Q: What does PBE give for a (100)-oriented surface of copper selenide Cu₃Se₂ (P4̄2₁m, tetragonal) (6.4 Å slab)?
A: The theoretical electronic band gap is 0.00 eV.

In the lab, bulk SiC (3C, F-43m) shows a band gap of 2.2 eV (bulk).
Task: estimate the PBE result for a (110)-oriented surface of 3C-silicon carbide (F4̄3m, cubic) (12.3-Å-thick slab passivated with hydrogen).
Answer: theoretical electronic band gap 1.81 eV

Q: What does LDA give for a slab cut parallel to the (101) plane of barium zinc arsenide BaZn₂As₂ (thickness t ≈ 12 Å (ordered-cell indices), P substitution at the outermost As sites)?
A: The theoretical electronic band gap is 0.39 eV.

Task: estimate the HSE06 result for Sb2SSeTe (R3m).
Answer: theoretical electronic band gap 0.95 eV

Q: What does PBE give for a (001)-oriented surface of Ru₂Al₃ intermetallic (I4/mmm, tetragonal) (14.4 Å slab)?
A: The theoretical electronic band gap is 0.00 eV.

In the lab, bulk SiP (Cmc21) shows a band gap of 1.71 eV.
Q: What does HSE06@PBE give for a two-dimensional crystal of o-silicon phosphide (2-layer stack)?
A: The theoretical electronic band gap is 2.11 eV.

Task: estimate the PBE0@PBE result for the (11-20) surface of GaAlN2 (P3m1) (6.3 Å film).
Answer: theoretical electronic band gap 4.13 eV

Task: estimate the HSE06@PBE result for the (010) surface of SnGeS2 (Cm) (7.7 Å film).
Answer: theoretical electronic band gap 1.23 eV

Q: What does r²SCAN give for a (100)-oriented surface of scandium tantalate (I4̄m2, tetragonal) (7.8 Å slab)?
A: The theoretical electronic band gap is 3.98 eV.

Experiment gives GeS (Pnma) a band gap of 1.77 eV (B16).
Q: What does rev-vdW-DF2 give for orthorhombic GeS (Pnma)?
A: The theoretical electronic band gap is 1.10 eV.

Q: What does PBEsol0 give for Al₂GaIn₂ScN₆ (Cm, monoclinic)?
A: The theoretical electronic band gap is 3.43 eV.

Task: estimate the PBEsol result for a (111)-oriented surface of Co₃Mn intermetallic (Pm3̄m, cubic) (5.9 Å slab) (remark: doubtful).
Answer: theoretical electronic band gap 0.00 eV